DFT results

- lanthanum lutetium aluminum oxide (LaLuAl$_{2}$O$_{6}$) in I-42m, No. 121, uniaxially strained by -2% along [110]: r²SCAN+rVV10 calculated bandgap energy 4.24 eV
- ordered LuTa$_{0.5}$Nb$_{0.5}$O$_{4}$ in C2, No. 5: PBEsol atomic volume 11.7 Å^3/atom
- vacancy-ordered double perovskite rubidium hexachlorostannate, uniaxially strained by +3% along [110]: r2SCAN mean high-frequency relative permittivity 2.709, directionally averaged long-wavelength refractive index 1.646 [observed: unstrained Rb2SnCl6 (Fm-3m): refractive index 1.665 (powder, at 589 nm, grain immersion in white light)]
- strontium orthovanadate (Sr$_{3}$V$_{2}$O$_{8}$) in R-3m, No. 166, uniaxially strained by +2.4% along [0001]: r2SCAN calculated smallest valence-to-conduction band gap at the same k-point 4.225 eV [observed: unstrained Sr3V2O8 (R-3m): band gap 3.45 eV (powder, 295 K, UV-visible diffuse reflectance)]
- InTl2GaSe4 in P2/m, +1% biaxial strain in the (001) plane: PBEsol atomic volume 25.3 Å^3/atom
- In3AlN4 in C2/m, +2% uniaxial strain along [010], other dimensions held: HSE06@PBE calculated bandgap energy 1.18 eV
- ordered Sn$_{0.125}$Ge$_{0.875}$ in Cm, No. 8: PET-OMat-S (machine-learned potential) atomic volume 25.5 Å^3/atom
- SbPN2Cl4 in Cm, on the lattice of BiPN2Cl4: PBE+D3(BJ) ⟨d$_{NN}$⟩ 1.929 angstrom, mean bond length between the Sb site and its 2 nearest neighbours 1.947 angstrom
- lithium tantalate (LiTaO$_{3}$) in Cmcm, No. 63: PBEsol (remark: without LO-TO splitting) maximum zone-center phonon frequency (no LO-TO splitting) 878 cm⁻¹
- potassium tin sulfide (K$_{4}$SnS$_{4}$) in P-43m, No. 215: PBE total (electronic + ionic) dielectric constant 10.3
- iron(II) iodide (FeI$_{2}$) in P-3m1, No. 164, -4.5% (0001) biaxial strain: r2SCAN net spin moment 0.00 Bohr magnetons per atom
- ordered PbS$_{0.2}$Te$_{0.8}$ in I4/mmm, No. 139, +1.5% (001) biaxial strain: HSE06 calculated bandgap energy 0.99 eV
- HfTi$_{2}$CN$_{2}$ in Immm, No. 71, -2.4% biaxial (100) strain at constant perpendicular cell length: PBEsol ⟨d$_{NN}$⟩ 2.127 angstrom, shortest N–neighbor distance in the first coordination shell 2.125 angstrom, distance from nitrogen to the furthest atom in its first coordination sphere 2.168 angstrom
- Zr$_{2}$CN in C2/m, No. 12, under uniaxial strain of -2.4% in the [010] direction, other dimensions fixed: LDA ⟨d$_{NN}$⟩ 2.248 angstrom, shortest C–neighbor distance in the first coordination shell 2.237 angstrom, distance from carbon to the furthest atom in its first coordination sphere 2.322 angstrom
- kalsilite (AlKSiO$_{4}$) in P6$_{3}$, No. 173: mBJ effective mass of electrons 0.56 m_0
- In2AuAlSb4 in P-4m2, no. 115: MACE-MPA-0 (machine-learned potential) atomic volume 32.9 Å^3/atom
- ruthenium germanide (RuGe) in Pm-3m, No. 221: r2SCAN bulk modulus K 240 GPa
- lithium iron phosphide (LiFeP) in P4/nmm, No. 129, under uniaxial strain of +4.5% in the [110] direction, other dimensions fixed: PET-OMAD-S (machine-learned potential) strain energy 13.43 meV per atom, σ$_{uniaxial}$ (tensile > 0) 7.316 GPa
- Si$_{2}$CO$_{6}$ in C222, No. 21, at p = 5 GPa: AM05 calculated smallest valence-to-conduction band gap at the same k-point 6.390 eV
- ordered Zr$_{0.5}$Hf$_{0.5}$Cl$_{3}$ in P-31m, No. 162: rev-vdW-DF2 formation enthalpy -1.90 eV/atom
- tungsten dioxide (WO$_{2}$) in P6$_{3}$/mmc, No. 194: optB88-vdW atomic volume 11.5 Å^3/atom [observed: WO2 (P21/c): volume 11.09 Å³/atom (diffraction)]
- ruthenium nickel silicide (RuNiSi) in F-43m, No. 216: PBEsol (remark: without LO-TO splitting) maximum zone-center phonon frequency (no LO-TO splitting) 292 cm⁻¹
- Li2VNbO6 in R-3: r2SCAN calculated smallest valence-to-conduction band gap at the same k-point 1.649 eV
- GePb$_{5}$ in I-4m2, No. 119, at p = 1 GPa: MACE-MPA-0 (machine-learned potential) atomic volume 37.8 Å^3/atom